First-principles data

Cu₂PdWTe₄ (No. 111) (no spin) was studied in r2SCAN, where its volume equals 27.1 Å³ per atom.
When Ag2HgI4 (I-4) is measured, the volume is 36.01 Å³/atom (diffraction). Ag2HgI4 (I-4) was studied in HSE06+D3, where its volume equals 34.9 Å³ per atom.
In the lab, YSe (Fm-3m) shows a volume of 23.19 Å³/atom (diffraction). yttrium monoselenide (YSe) (No. 160) was studied in r2SCAN, where its volume equals 24.2 Å³ per atom.
Lu5YNiCu3 (P4mm) was studied in PBEsol, where its volume equals 20.4 Å³ per atom.
NaTiO(BO₃) (No. 62) was studied in r2SCAN, where its volume equals 11.1 Å³ per atom.
CaZnTi₂O₆ (No. 146) was studied in r2SCAN, where its volume equals 10.9 Å³ per atom.
MgSbAs (No. 24) was studied in r2SCAN+rVV10, where its volume equals 26.8 Å³ per atom.
Within PBEsol, NaErMg₂ (No. 225) is found to have a volume of 26.4 Å³ per atom.
In experiments on LaB3O6 (C2/c), the volume is 10.60 Å³/atom (diffraction). Within r2SCAN, α-lanthanum metaborate is found to have a volume of 10.6 Å³ per atom.
Experiment gives As4S4 (P21/c) a volume of 24.90 Å³/atom (296 K, diffraction). Within r2SCAN+D4, arsenic(II) sulfide (As₄S₄) (No. 121) is found to have a volume of 26.6 Å³ per atom.
Li₆HgBi (No. 123) was studied in r2SCAN+rVV10, where its volume equals 17.7 Å³ per atom.
RbB₂F₇ (No. 1) was studied in r2SCAN+rVV10, where its volume equals 14.4 Å³ per atom.
Within HSE06, CsSn₂O₃F₃ (No. 216) is found to have a volume of 16.9 Å³ per atom.
Within r2SCAN, RaGaBO4 (I-4) is found to have a volume of 14.3 Å³ per atom.
Within r2SCAN, CsTaF6 (R-3) is found to have a volume of 18.1 Å³ per atom.
Within r2SCAN, lutetium trifluoride (LuF₃) (No. 221) (no spin) is found to have a volume of 19.7 Å³ per atom.
BaPb₃Cl₈ (No. 221) was studied in r2SCAN+rVV10, where its volume equals 29.1 Å³ per atom.
Within PBEsol, LiZnAl₂ (No. 123) is found to have a volume of 15.2 Å³ per atom.
Within r2SCAN+rVV10, KScCl₄ (No. 63) is found to have a volume of 27.6 Å³ per atom.
ordered PbZr₀.₂₅Ti₀.₇₅O₃ (No. 107) was studied in HSE06, where its volume equals 13.8 Å³ per atom.
Ba₃TeO₄Br₂ (No. 38) was studied in r2SCAN+rVV10, where its volume equals 23.5 Å³ per atom.
Within r2SCAN+rVV10, KNa2PO4 (P21/m) is found to have a volume of 13.6 Å³ per atom.
LaAuO₂ (No. 194) was studied in r2SCAN, where its volume equals 19.4 Å³ per atom.
Within rev-vdW-DF2, CrB-type ThRu is found to have a volume of 22.2 Å³ per atom.
Experimentally, CdIn4I6 (P4/mnc) has a volume of 36.39 Å³/atom (diffraction). CdIn₄I₆ (No. 128) was studied in r2SCAN+rVV10, where its volume equals 35.5 Å³ per atom.
KTlTe2 (R-3m) was studied in r2SCAN+rVV10, where its volume equals 35.0 Å³ per atom.
Li2Al (Cmcm) was studied in r2SCAN, where its volume equals 16.7 Å³ per atom.
KCl3 (P21) was studied in r2SCAN+rVV10, where its volume equals 27.4 Å³ per atom.
Cd₃SCl₄ (No. 156) was studied in PBE+D3, where its volume equals 23.9 Å³ per atom.
CeCo₁₂B₆ (No. 166) was studied in r2SCAN, where its volume equals 9.8 Å³ per atom.
LaZnGe (P-6m2) was studied in r2SCAN, where its volume equals 23.2 Å³ per atom.
Within r2SCAN, CrB-type LuGa is found to have a volume of 22.0 Å³ per atom.